Computed values

According to PBEsol, AgSbTe2 (Cmmm, No. 65) has a bulk modulus of 62 GPa. In experiments on AgSbTe2 (rocksalt (B1), disordered Ag/Sb, Fm-3m), the bulk modulus is 45 GPa (powder, 300 K, high-pressure X-ray diffraction).
According to rVV10, C8H4Cr2S8P2 (Cmce, No. 64) has a bulk modulus of 7 GPa.
At the PBEsol level, Mo7Ni (Im-3m) shows a bulk modulus of 270 GPa.
According to MACE-MPA-0 (machine-learned potential), La3Ta2N5O2 (I4/mmm) has a bulk modulus of 182 GPa.
According to PBEsol, NbPt (R-3m, No. 166) has a bulk modulus of 241 GPa.
According to PBEsol, TiRhCoTl (F-43m, No. 216) has a bulk modulus of 180 GPa.
At the MACE-MPA-0 (machine-learned potential) level, Y12AlSn3 (P4/mmm, No. 123) shows a bulk modulus of 43 GPa.
According to MACE-MPA-0 (machine-learned potential), Mg5Sc3 (I4/mmm, No. 139) has a bulk modulus of 48 GPa.
At the PET-OMat-S (machine-learned potential) level, KHfTe2 (R3m, No. 160) shows a bulk modulus of 33 GPa.
At the r2SCAN level, NbNi2Sn (Fm-3m) shows a bulk modulus of 188 GPa.
According to r2SCAN, Hf2PtNiGe2 (R3m) has a bulk modulus of 161 GPa.
At the PBEsol+D3 level, Na2BrI (R-3m) shows a bulk modulus of 22 GPa.
According to HSE06, delta-AuSn has a bulk modulus of 82 GPa.
According to HSE06, SrPdIrAl5 (Imm2, No. 44) has a bulk modulus of 77 GPa.
According to PET-OMat-S (machine-learned potential), AuPb (P6_3/mmc, No. 194) (using the AuSn cell parameters) has a bulk modulus of 90 GPa.
At the PBEsol level, MoCr4In (F-43m) shows a bulk modulus of 233 GPa.
At the PET-OMat-S (machine-learned potential) level, Mn2MoN (R3m) shows a bulk modulus of 217 GPa.
According to r2SCAN, PtNi2CuCo4 (P4mm, No. 99) has a bulk modulus of 208 GPa.
At the SevenNet-l3i5+D3(BJ) (machine-learned potential) level, AgSe2O5 (C2/c, No. 15) shows a bulk modulus of 20 GPa.
According to PBEsol, CsAgBr2 (P4/nmm, No. 129) has a bulk modulus of 18 GPa.
At the r2SCAN level, La4RhLi3 (Pmm2, No. 25) (using the La4RhCu3 cell parameters) shows a bulk modulus of 38 GPa.
According to rev-vdW-DF2, CaPbZn2O2S2 (P3m1, No. 156) (using the SrPbZn2O2S2 cell parameters) has a bulk modulus of 54 GPa.
According to LDA, MgZrCoIn (F-43m, No. 216) (using the MgZrIrIn cell parameters) has a bulk modulus of 94 GPa.
According to HSE06, La3CuN3 (P4/mmm) has a bulk modulus of 122 GPa.